First-principles data

- Tl6SiGeF14 (space group Cmmm), -1.2% biaxial strain in the (100) plane: PET-OMat-S (machine-learned potential) volume 17.9 Å³/atom
- cubic Sc$_{3}$BSn (space group Pm$\bar{3}$m): DFT-PBEsol volume 19.5 Å³/atom [expt.: volume = 19.10 Å³/atom (diffraction)]
- trigonal CSiO$_{4}$ (space group P$\bar{3}$m1): DFT-PBEsol volume 13.7 Å³/atom
- LaRh2InBi (space group I4mm): DFT-PBEsol volume 22.4 Å³/atom
- hexagonal GdFe$_{6}$Sn$_{6}$ (space group P6/mmm): PBE+U volume 17.7 Å³/atom
- galena (PbS) (space group Fm$\bar{3}$m): DFT (LDA) volume 24.5 Å³/atom [expt.: volume = 26.06 Å³/atom (250 K, diffraction)]
- hexagonal GaAlN$_{2}$ (space group P$\bar{6}$m2): DFT-PBE volume 10.9 Å³/atom
- rhombohedral AuSbO$_{2}$ (space group R$\bar{3}$m), at 5 GPa: MACE-MPA-0 (machine-learned potential) volume 16.6 Å³/atom